Computed values

Within MACE-MPA-0 (machine-learned potential), a neutral In antisite on the Ga site (In_Ga) in Ga4InIrY (P4/mmm) (28-atom cell, from the pure elements) is found to have a ΔEf of 0.5 eV.

A Bi-for-Ru substitution (Bi_Ru) in Sn2Ru (I4/mcm) (1 in 8) was studied in r2SCAN, where its substitution energy equals 2.3 eV.

AgScY2 (P4/mmm) was studied in r2SCAN, where its lattice parameter a equals 3.543 Å and its c equals 8.482 Å.

Within HSE06, a Sc-for-Cu substitution (Sc_Cu) (site 1 of 2) in kesterite-type ZnCu2GeS4 (1 in 8) (remark: doubtful: the moment doesn't fit the electron count, so bands are partly filled on this k-mesh) is found to have a theoretical largest energy gap near the Fermi level of 1.389 eV, a theoretical gap between the highest occupied and lowest unoccupied levels of 0.000 eV, a net magnetic moment of the simulation cell (spin only) of 1.25 μB and a largest atomic spin magnetic moment of 0.380 μB. When undoped ZnCu2GeS4 (I-4) is measured, the band gap is 2.07 eV (300 K, optical transmission).

Within HSE06, the (110) surface of MnFe4Ni5 (P4/m) (11.7 Å film) is found to have a theoretical band gap of 0.0 eV.

InAg6Sb (P4/mmm) was studied in r²SCAN+rVV10, where its DOS within ~0.4 eV of EF equals 0.263 states/eV per atom.

Zn2Zr3Sc2 (11-20) (R3m) (7.2 Å film) was studied in r2SCAN, where its theoretical band gap equals 0.0 eV.

CoMoP (Pnma) was studied in HSE06, where its DOS within ~0.4 eV of EF equals 0.334 states/eV per atom.

Within MACE-MPA-0 (machine-learned potential), a neutral Ba vacancy in NaBa2Ta3O9 (P-3m1) (30-atom cell, from the pure elements) is found to have a ΔEf of 1.4 eV.

ZnEuSbF (P4/nmm) was studied in SevenNet-0 (machine-learned potential), where its formation energy from the elements equals -1.7 eV/atom.

Co2Pt3Cu (P4/mmm) was studied in SevenNet-l3i5 (machine-learned potential), where its lowest zone-center optical phonon frequency (negative if imaginary) equals 61.52 cm-1.

Within vdW-DF2, a Ga-for-Zn substitution (Ga_Zn) in ZnPtSr (P6_3/mmc) (1 in 8) (remark: doubtful) is found to have a DOS within ~0.4 eV of EF of 0.369 states/eV per atom.

Sn4RuP4 (P1) was studied in PET-OMat-S (machine-learned potential), where its VRH shear modulus G equals 46.90 GPa, its Young's modulus E in the Hill approximation equals 117.3 GPa, its highest zone-center phonon frequency of the computed cell equals 345.4 cm-1, its Poisson's ratio (Hill) equals 0.251, its longitudinal wave speed cL in a polycrystal equals 4.962 km s⁻¹ and its S-wave velocity of the polycrystalline material equals 2.863 km s⁻¹.

Within r2SCAN, Hf3TiW4As8 (Cm) is found to have a DOS within ~0.4 eV of EF of 0.373 states/eV per atom and a mixing enthalpy with respect to Pmc21 TiWAs2 and Pmc21 HfWAs2 of 5.207 meV atom⁻¹.

A Sb-for-Zn substitution (Sb_Zn) (site 2 of 2) in Zn3Hg3Cd2Te8 (P-4) (1 in 6) was studied in HSE06, where its theoretical largest energy gap near the Fermi level equals 0.610 eV and its theoretical gap between the highest occupied and lowest unoccupied levels equals 0.000 eV.

Al2GaP3 (110) (C222_1) (10.4 Å film) was studied in r2SCAN, where its ionization potential equals 5.8 eV.

Within PBEsol, Ga2Mn2Sc2C (100) (C2/m) (13.0 Å film) (remark: doubtful) is found to have a net spin moment of 0.2 μB per atom.

The (100) surface of Cu2CdGeS4 (I-42m) (8.2 Å film) was studied in HSE06, where its theoretical band gap equals 1.3 eV. In experiments on bulk Cu2CdGeS4 (orthorhombic, Pmn21), the band gap is 2.05 eV.

A neutral vacancy on the Ni sublattice (V_Ni) (next to 8 Al, 2 Co and 4 Rh) in Al7Ni3CoRh3 (P1) (28-atom cell, from the pure elements) was studied in OFR2 (remark: doubtful: it includes the strain energy of another functional's geometry), where its ΔEf equals 0.9 eV.

A neutral Ca interstitial in CaInVF6 (P312) (27-atom cell, from the pure elements) was studied in MS-PBEl (remark: doubtful: it includes the strain energy of another functional's geometry), where its ΔEf equals -3.6 eV.

The (010) surface of Co2Pt2NiAl (C2/m) (3.7 Å film) was studied in PBEsol, where its DOS within ~0.2 eV of EF equals 1.202 states/eV per atom, its spin polarisation near the Fermi level equals -60.82 % and its largest atomic spin magnetic moment equals 1.767 μB.

The (001) surface of LaSc2Ga4 (Immm) (8.8 Å film) was studied in SG4, where its vacuum work function equals 3.2 eV.

The (11-20) surface of PdS (P63/mmc) (10.8 Å film) was studied in BLYP (remark: doubtful: it includes the strain energy of another functional's geometry), where its surface energy equals 0.2 J m⁻².

MnV2Ti (100) (Immm) (8.8 Å film) was studied in LDA, where its DOS within ~0.2 eV of EF equals 1.070 states/eV per atom, its spin polarisation near the Fermi level equals 18.85 % and its largest atomic spin magnetic moment equals 3.297 μB.

AgLi2AsSe2S2 (Fmm2) was studied in PBEsol, where its harmonic mean of the directional hole effective masses equals 1.198 m_0, its VRH shear modulus G equals 11.47 GPa, its Young's modulus E in the Hill approximation equals 31.26 GPa, its highest zone-center phonon frequency of the computed cell equals 435.4 cm-1, its mixing enthalpy with respect to I-42m Li2AgAsS4 and I-42m Li2AgAsSe4 equals 3.407 meV atom⁻¹ and its Poisson's ratio (Hill) equals 0.363.

Within rev-vdW-DF2, a sheet of NbMo2S5Se (Cm) (1 layer) (remark: doubtful) is found to have a vacuum work function of 5.9 eV.

Al substituting for In (site 2 of 2) in gamma-InSe (R3m) (25% Al) was studied in HSE06+D3, where its theoretical largest energy gap near the Fermi level equals 1.592 eV and its theoretical gap between the highest occupied and lowest unoccupied levels equals 1.592 eV. Experimentally, undoped InSe (rhombohedral, R3m) has a band gap of 1.32 eV (indirect).

Within HSEsol, a Sr-for-Ca substitution (Sr_Ca) in tetragonal CaSi2 (1 in 18) is found to have a DOS within ~0.4 eV of EF of 0.235 states/eV per atom.

A Li-for-Mg substitution (Li_Mg) in ZnPd8Mg2 (Cmmm) (1 in 6) was studied in r²SCAN+SOC, where its DOS within ~0.4 eV of EF equals 0.705 states/eV per atom.

Mg2HfO4 (C2/m) was studied in HSE06, where its mean interatomic distance between magnesium and its 4 nearest neighbouring atoms equals 1.983 Å.

Within r²SCAN+SOC, TaHfGe (001) (P4/nmm) (7.4 Å film) is found to have a DOS within ~0.2 eV of EF of 1.337 states/eV per atom.

Within r2SCAN, Nb2Ti2CN3 (110) (P4/mmm) (10.8 Å film) is found to have a DOS within ~0.2 eV of EF of 0.395 states/eV per atom.